Computed values

PBE predicts that ordered HgS0.5Se0.5 [P-4m2, tetragonal] has a unit-cell edge length a of 4.337 Å, a length of lattice vector c of 6.142 Å, a density ρ of 7.362 g/cc, an avg. NN distance rNN of 2.637 Å, a shortest Hg–neighbor distance in the first coordination shell of 2.616 Å and a longest Hg bond length in the first coordination shell of 2.700 Å.

r²SCAN+rVV10 predicts that Mn2P2S3Se3 [R3, rhombohedral] has a unit-cell edge length a of 6.198 Å, a length of lattice vector c of 19.69 Å, a density ρ of 3.840 g/cc, an avg. NN distance rNN of 2.209 Å, a shortest Mn–neighbor distance in the first coordination shell of 2.606 Å and a longest Mn bond length in the first coordination shell of 2.713 Å.

PBE predicts that GeSi2 [Cm] has a unit-cell edge length a of 10.92 Å, a unit-cell parameter b of 3.929 Å, a length of lattice vector c of 13.01 Å, a density ρ of 3.066 g/cc, an avg. NN distance rNN of 2.379 Å and a β (conventional cell) of 90.16 degrees.

Measurements on Li3PO4 (Pmn21) find a = 6.13, c = 4.87 Å (powder X-ray diffraction, on the paper's own axes) and a density of 2.48 g/cm³ (lithiophosphate, X-ray). PBE predicts that β-lithium phosphate has a unit-cell edge length a of 6.148 Å, a unit-cell parameter b of 5.275 Å, a length of lattice vector c of 4.898 Å, a density ρ of 2.421 g/cc, an avg. NN distance rNN of 1.704 Å and a shortest Li–neighbor distance in the first coordination shell of 1.933 Å.

LDA predicts that ordered Al0.75In0.25N [Pm-3m, cubic] (pressurized to 9 GPa) has a unit-cell edge length a of 4.176 Å, a density ρ of 5.739 g/cc, an avg. NN distance rNN of 2.088 Å, a shortest Al–neighbor distance in the first coordination shell of 2.088 Å, a longest Al bond length in the first coordination shell of 2.088 Å and a ΔV/V of -3.328 %.

PBEsol gives ordered Si0.25Ge0.75 [P-4m2, tetragonal] (+3.6% equibiaxial strain in (001)) a unit-cell edge length a of 4.121 Å, a length of lattice vector c of 5.439 Å, a density ρ of 4.422 g/cc, an avg. NN distance rNN of 2.460 Å, a shortest Ge–neighbor distance in the first coordination shell of 2.451 Å and a longest Ge bond length in the first coordination shell of 2.487 Å.

PBEsol predicts that OsTcO6 [P4/mmm, tetragonal] (pressurized to 4 GPa) has a unit-cell edge length a of 5.239 Å, a length of lattice vector c of 3.699 Å, a density ρ of 6.282 g/cc, an avg. NN distance rNN of 1.849 Å, a shortest Os–neighbor distance in the first coordination shell of 1.849 Å and a ΔV/V of -1.578 %.

PBE+U predicts that V4HgO10 [C2/m, monoclinic] has a unit-cell edge length a of 23.02 Å, a unit-cell parameter b of 3.691 Å, a length of lattice vector c of 9.873 Å and a β (conventional cell) of 93.10 degrees.

PBE predicts that Li3CuC2O6 [C2/m, monoclinic] (pressurized to 12 GPa) has a unit-cell edge length a of 8.379 Å, a unit-cell parameter b of 4.951 Å, a length of lattice vector c of 5.330 Å, a density ρ of 3.375 g/cc, an avg. NN distance rNN of 1.523 Å and a Cu-site bond length averaged over the 4 nearest neighbours of 2.051 Å.

PBE predicts that GeSi6C7 [R3m, rhombohedral] has a unit-cell edge length a of 3.118 Å, a length of lattice vector c of 53.56 Å, a density ρ of 3.592 g/cc, an avg. NN distance rNN of 1.901 Å, a shortest C–neighbor distance in the first coordination shell of 1.883 Å and a longest C bond length in the first coordination shell of 2.003 Å.

PBE predicts that Ca3MgF8 [Cmmm, orthorhombic] has a unit-cell edge length a of 7.559 Å, a unit-cell parameter b of 10.79 Å, a length of lattice vector c of 3.843 Å, a density ρ of 3.140 g/cc and an avg. NN distance rNN of 2.271 Å.

PBEsol predicts that TaSbO5 [Cmcm] has a unit-cell edge length a of 7.475 Å, a unit-cell parameter b of 9.257 Å, a length of lattice vector c of 7.466 Å, a density ρ of 4.920 g/cc and an avg. NN distance rNN of 1.896 Å.

PBE+U predicts that Cd2Cr2MnO8 [Cm, monoclinic] has a unit-cell edge length a of 12.35 Å, a unit-cell parameter b of 6.511 Å, a length of lattice vector c of 8.644 Å and a β (conventional cell) of 91.30 degrees.

PBEsol predicts that TaNbO5 [Cmcm, orthorhombic] has a unit-cell edge length a of 7.384 Å, a unit-cell parameter b of 9.571 Å, a length of lattice vector c of 7.399 Å, a density ρ of 4.495 g/cc and an avg. NN distance rNN of 1.900 Å.

PBEsol gives Cs2CdS2O6 [R-3m, rhombohedral] (pressurized to 1.5 GPa) a unit-cell edge length a of 5.599 Å, a length of lattice vector c of 20.32 Å, a density ρ of 4.861 g/cc, an avg. NN distance rNN of 1.894 Å, a shortest O–neighbor distance in the first coordination shell of 1.551 Å and a longest O bond length in the first coordination shell of 1.551 Å.

rev-vdW-DF2 gives GeSi5C5Sn [P3m1, trigonal] (-1.2% equibiaxial strain in (0001)) a unit-cell edge length a of 3.053 Å, a length of lattice vector c of 18.89 Å, a density ρ of 4.266 g/cc, an avg. NN distance rNN of 1.956 Å, a shortest Ge–neighbor distance in the first coordination shell of 2.505 Å and a longest Ge bond length in the first coordination shell of 2.505 Å.

PBEsol predicts that TiWO5 [Amm2, orthorhombic] (-3.6% equibiaxial strain in (001)) has a unit-cell edge length a of 3.625 Å, a unit-cell parameter b of 3.664 Å, a length of lattice vector c of 13.12 Å, a density ρ of 5.941 g/cc, an avg. NN distance rNN of 1.836 Å and a shortest O–neighbor distance in the first coordination shell of 1.776 Å.

PBEsol gives ZrTa8AlC6 [P-6m2, hexagonal] (+0.8% equibiaxial strain in (0001)) a unit-cell edge length a of 3.137 Å, a length of lattice vector c of 24.72 Å, a density ρ of 12.91 g/cc, an avg. NN distance rNN of 2.291 Å, a shortest Al–neighbor distance in the first coordination shell of 2.860 Å and a longest Al bond length in the first coordination shell of 3.137 Å.

r2SCAN gives ordered Hf0.75Ti0.25O2 [P2/m, monoclinic] (pressurized to 6 GPa) a unit-cell edge length a of 4.709 Å, a unit-cell parameter b of 3.140 Å, a length of lattice vector c of 9.428 Å, a density ρ of 8.472 g/cc, an avg. NN distance rNN of 2.014 Å and a shortest Hf–neighbor distance in the first coordination shell of 2.051 Å.

rev-vdW-DF2 predicts that Sn2ZnO3 [P4/nmm, tetragonal] has a unit-cell edge length a of 3.904 Å, a length of lattice vector c of 13.62 Å, a density ρ of 5.609 g/cc and an avg. NN distance rNN of 2.173 Å.

Experiment gives ZnS (P63mc) a = 3.82, c = 24.96 Å (8H). Experiment gives ZnS (wurtzite, P63mc) a density of 4.087 g/cm³ (298 K, artificial, 0.15% Fe total impurity). PBEsol gives 8H-zinc sulfide [P6_3mc, hexagonal] (starting from P63mc structure 1) a unit-cell edge length a of 3.788 Å, a length of lattice vector c of 24.77 Å, a density ρ of 4.206 g/cc, an avg. NN distance rNN of 2.320 Å and a minimum nearest-neighbour distance for Zn of 2.319 Å.

In the lab, LiNbO3 (R-3c) at ambient pressure shows a = 5.138, c = 13.499 Å (diffraction). In the lab, LiNbO3 (trigonal 3m, R3c) at ambient pressure shows a density of 4.64 g/cm³ (single crystal). PBEsol predicts that paraelectric LiNbO3 [R-3c] (at 16 GPa) has a unit-cell edge length a of 5.046 Å, a length of lattice vector c of 13.22 Å, a density ρ of 5.054 g/cc, an avg. NN distance rNN of 1.869 Å, a shortest Li–neighbor distance in the first coordination shell of 1.850 Å and a longest Li bond length in the first coordination shell of 1.850 Å.

rev-vdW-DF2 predicts that CdSnCl4 [C2/m, monoclinic] has a unit-cell edge length a of 11.74 Å, a unit-cell parameter b of 4.006 Å, a length of lattice vector c of 7.132 Å, a density ρ of 3.778 g/cc, an avg. NN distance rNN of 2.697 Å and a β (conventional cell) of 102.2 degrees.

PBE predicts that ordered Ta0.5Nb0.5Ru [P4/mmm, tetragonal] (-3.6% equibiaxial strain in (001)) has a unit-cell edge length a of 2.954 Å, a length of lattice vector c of 7.146 Å, a density ρ of 12.67 g/cc, an avg. NN distance rNN of 2.712 Å, a shortest Nb–neighbor distance in the first coordination shell of 2.826 Å and a longest Nb bond length in the first coordination shell of 2.954 Å.

r2SCAN gives BaSrHf2O6 [P4/mmm] (+1% uniaxial strain along [110]) a unit-cell edge length a of 4.148 Å, a length of lattice vector c of 8.256 Å, a density ρ of 7.926 g/cc, an avg. NN distance rNN of 2.230 Å, a shortest Hf–neighbor distance in the first coordination shell of 2.037 Å and a longest Hf bond length in the first coordination shell of 2.091 Å.

PBE predicts that CuAu-ordered In0.5Ga0.5P has a unit-cell edge length a of 4.041 Å, a length of lattice vector c of 5.767 Å, a density ρ of 4.346 g/cc and an avg. NN distance rNN of 2.449 Å.

As measured, MgGeN2 (Pna21) has a density of 4.41 g/cm³ (X-ray density, X-ray powder diffraction). PBE gives magnesium germanium nitride (MgGeN2) [Ima2, orthorhombic] a unit-cell edge length a of 5.536 Å, a unit-cell parameter b of 7.520 Å, a length of lattice vector c of 5.291 Å, a density ρ of 3.768 g/cc and an avg. NN distance rNN of 1.893 Å.

PBE predicts that TiNbO4 [I-4m2, tetragonal] (-0.8% equibiaxial strain in (001)) has a unit-cell edge length a of 3.894 Å, a length of lattice vector c of 9.923 Å, a density ρ of 4.520 g/cc, an avg. NN distance rNN of 1.996 Å, a shortest Nb–neighbor distance in the first coordination shell of 1.994 Å and a longest Nb bond length in the first coordination shell of 2.034 Å.

Experimentally, unstrained LaNiSi (I41md) has a = 4.18, c = 14.078 Å (powder XRD). r2SCAN gives LaNiSi [I4_1md, tetragonal] (-3% equibiaxial strain in (001)) a unit-cell edge length a of 4.063 Å, a length of lattice vector c of 14.36 Å, a density ρ of 6.325 g/cc, an avg. NN distance rNN of 2.607 Å, a shortest Si–neighbor distance in the first coordination shell of 2.356 Å and a longest Si bond length in the first coordination shell of 2.397 Å.

PBEsol predicts that Lu3Mn3Ga2Si [P-6, hexagonal] (-3% equibiaxial strain in (0001)) has a unit-cell edge length a of 6.473 Å, a length of lattice vector c of 4.154 Å, a density ρ of 9.446 g/cc, an avg. NN distance rNN of 2.632 Å, a shortest Lu–neighbor distance in the first coordination shell of 2.807 Å and a longest Lu bond length in the first coordination shell of 3.348 Å.

PBEsol predicts that MnCo3Ni [R3m, rhombohedral] (pressurized to 4 GPa) has a unit-cell edge length a of 2.423 Å, a length of lattice vector c of 29.82 Å, a density ρ of 9.539 g/cc, an avg. NN distance rNN of 2.399 Å, a shortest Co–neighbor distance in the first coordination shell of 2.382 Å and a longest Co bond length in the first coordination shell of 2.462 Å.

PBEsol predicts that Sc2InGaO6 [P-3m1] (-2% biaxial strain in the (0001) plane) has a unit-cell edge length a of 3.300 Å, a length of lattice vector c of 12.56 Å, a density ρ of 5.192 g/cc, an avg. NN distance rNN of 2.043 Å, a shortest Ga–neighbor distance in the first coordination shell of 2.118 Å and a longest Ga bond length in the first coordination shell of 2.118 Å.